DFT results

compound, symmetry, system, functional, remark, E_f [eV atom⁻¹], measured
3R-niobium disulfide, R3m, -, MACE-MPA-0 (machine-learned potential), doubtful: it includes the strain energy of another functional's geometry, -1.00, NbS2 (phase not stated): formation enthalpy -356 kJ/mol (298.15 K)
Li3Ga2AlO6, C2/m, -, PBE+D3(BJ), doubtful: it includes the strain energy of another functional's geometry, -2.32, -
CdGeN2, R3m, -, LDA, doubtful: it includes the strain energy of another functional's geometry, 0.05, -
trigonal dititanium carbide, R-3m, -, LDA, -, -0.74, -
ZrTiSe4, P2/m, "two-dimensional crystal, 1 layer thick", PBE+D3(BJ), -, -1.09, -
Sc3InN4, Cmmm, -, SevenNet-l3i5 (machine-learned potential), -, -1.37, -
CoNiO3, R3c, -, PBEsol, doubtful: it includes the strain energy of another functional's geometry, -1.02, -
Janus PtSSe, -, -, LDA, doubtful: it includes the strain energy of another functional's geometry, -0.43, -
InGa3Al2P6, C2, -, r2SCAN, -, -0.56, -
Zr5AsSb3, P63/mcm, -, MACE-MPA-0 (machine-learned potential), -, -0.85, -
spinel cadmium aluminate, -, -, PBEsol, -, -2.49, "formation enthalpy -1917 kJ/mol (298 K, Kubaschewski's thermochemical tables)"
defect stannite zinc indium selenide, -, -, PBE+D3(BJ), -, -0.57, -
Ga4Sb3P, P-43m, -, SCAN, doubtful: it includes the strain energy of another functional's geometry, -0.17, -
Pb3Si2C3, P3m1, "two-dimensional crystal, 1 layer thick", r2SCAN, doubtful: it includes the strain energy of another functional's geometry, 0.53, -
Ta2Mo2CN, I-4m2, -, PBEsol, -, -0.51, -
D023 hafnium trialuminide, I4/mmm, -, MACE-MPA-0 (machine-learned potential), -, -0.39, "formation enthalpy -148 kJ/mol (powder, 300 K, high-temperature direct drop calorimetry)"
Ru2TeSe3, P21, -, PET-OMat-S (machine-learned potential), -, -0.36, -
ZrSnTe4, P2/m, -, PBE+D3(BJ), -, -0.46, -
ZnAl2S4 (zinc thioaluminate), Fd-3m, -, PET-OMat-S (machine-learned potential), -, -1.02, -
LiSbSeS, Cc, -, PET-OMat-S (machine-learned potential), -, -0.65, -
ZrTiSi2, P21/m, -, PW91, doubtful: it includes the strain energy of another functional's geometry, -0.80, -
Pt5S5Se3Te2, Cm, -, PBE+D3(BJ), -, -0.38, -
SnGeSSe, Pmc21, -, PBE, doubtful: it includes the strain energy of another functional's geometry, -0.32, -
PbSiAs2, R3m, -, SevenNet-0+D3(BJ) (machine-learned potential), -, 0.07, -
MoWP2O10, P4mm, -, PBEsol, -, -2.15, -
C49 zirconium disilicide, -, -, AM05, doubtful: it includes the strain energy of another functional's geometry, -0.79, "formation enthalpy -159.4 kJ/mol (orthorhombic, 298 K)"
tetragonal NaNbO3, P4/mbm, -, optB88-vdW, doubtful: it includes the strain energy of another functional's geometry, -2.67, NaNbO3 (Pbcm): formation enthalpy -1315.9 kJ/mol (298 K)
TiRu2GeO8, Immm, -, PBEsol, doubtful, -1.69, -
Ge2N2O, Cmc21, -, LDA, doubtful: it includes the strain energy of another functional's geometry, -0.78, -
Cd4Zn4SeTe7, Pm, -, PET-OMat-S+D3(BJ) (machine-learned potential), -, -0.38, -
ZrTi2TaSi8, Pmm2, -, rVV10, doubtful: it includes the strain energy of another functional's geometry, -0.38, -
NbMoN2, P3m1, -, PBE, -, -0.72, -